{"formula": "TaRuFeAl", "sg": "F-43m", "case": "neutral Fe-on-Ta antisite defect (Fe_Ta), supercell size: 32 atoms, reference: pure elements", "xc": "LDA", "remark": "doubtful: it includes the strain energy of another functional's geometry", "E_form [eV]": 2.09}
{"formula": "Co5Pt4", "sg": "I4/mmm", "case": "(100) face, 7.8 Å thick layer", "xc": "PBEsol+DMFT", "max. long-lived d moment (PM state) [Bohr magnetons]": 1.680, "largest instantaneous d-shell magnetic moment [Bohr magnetons]": 1.944, "ratio of the quasiparticle effective mass to the band mass": 3.800}
{"formula": "Sr2OPo", "sg": "P4/nmm", "case": "neutral Sr vacancy (V_Sr) (10-fold site), supercell size: 32 atoms, reference: pure elements", "xc": "HSE06", "remark": "doubtful: it includes the strain energy of another functional's geometry", "E_form [eV]": 5.67}
{"formula": "Rb9BaCu2Sb4", "sg": "P1", "case": "two solute atoms far from each other", "xc": "PBEsol", "remark": "doubtful: the cells may differ in a second way, such as a distortion that only some of them made, so their differences needn't come from the stated change", "energy change ΔE on forming the pair from isolated defects [eV]": -0.923}
{"formula": "Pt4Cu3Al3", "sg": "P3m1", "case": "(11-20) face, 4.2 Å thick layer", "xc": "r2SCAN", "remark": "doubtful", "DOS within ~0.2 eV of EF [states/eV per atom]": 0.372}
{"formula": "Ta10Ga6C", "sg": "P-31m", "case": "Pb substituting for Ga, 1 in 12", "xc": "LDA", "DOS within ~0.4 eV of EF [states/eV per atom]": 0.441}
{"formula": "Pt4Cu3Al", "sg": "C2/m", "xc": "PBEsol", "remark": "doubtful: it relaxed to a cell whose proportions differ from the given one's by over 8%", "incompressibility [GPa]": 223}
{"formula": "NpI3", "sg": "Cmcm", "xc": "rVV10", "mean atomic volume [Å3/atom]": 38.0}
{"formula": "UPb2TeO8", "sg": "P21/c", "xc": "MACE-MPA-0 (machine-learned potential)", "mean atomic volume [Å3/atom]": 15.6, "lab value": "volume 14.77 Å³/atom (296 K, diffraction)"}
{"formula": "SrMgZnGa2", "sg": "I-4m2", "case": "Al substituting for Ga, 25% Al", "xc": "MS2", "DOS within ~0.4 eV of EF [states/eV per atom]": 0.425}
{"formula": "In5AlAs3Sb3", "sg": "Amm2", "case": "neutral Al-on-Sb antisite defect (Al_Sb) (6-fold site), supercell size: 24 atoms, reference: pure elements", "xc": "r2SCAN", "remark": "doubtful", "E_form [eV]": 0.84}
{"formula": "CrPt2Pd", "sg": "P4/mmm", "case": "neutral Cr vacancy (V_Cr), periodic cell with 32 atoms", "xc": "AM05", "DOS within ~0.4 eV of EF [states/eV per atom]": 1.210, "degree of spin polarisation around EF [%]": 47.64, "total magnetic moment per cell [Bohr magnetons]": 16.68, "maximum site-projected spin moment [Bohr magnetons]": 2.638}